YLa3O6 (P3m1, trigonal) by DFT-r2SCAN -> magnetic moment 0.00 μ_B/atom
FeMnNaO4 (P-1, triclinic) by r2SCAN+U -> heat of formation -1.85 eV/atom
NdNbO4 (Cmc21) by r2SCAN+rVV10 -> theoretical density 6.33 g/cm^3
Co4FeY (P6/mmm, hexagonal) by DFT-r2SCAN -> largest atom-resolved magnetic moment 2.85 Bohr magnetons, volume magnetization μ_0M 1.24 T, absolute spin polarisation at the Fermi level 73 %, min(E_non-FM) − E_FM 105 meV per magnetic atom
WOI3 (P4_2/mnm, tetragonal) by r2SCAN+U+rVV10 -> volume per atom 30.5 Å³ per atom
PdNiCsF5 (Imma, orthorhombic) by r2SCAN+U -> calculated E_g (direct) 1.20 eV
TaSr2N3 (C2/c, monoclinic) by DFT-r2SCAN -> volume per atom 17.8 Å³ per atom [measured: volume = 17.68 Å³/atom (diffraction)]
strontium hexafluorotitanate (R-3, rhombohedral) by PBE0 -> volume per atom 13.2 Å³ per atom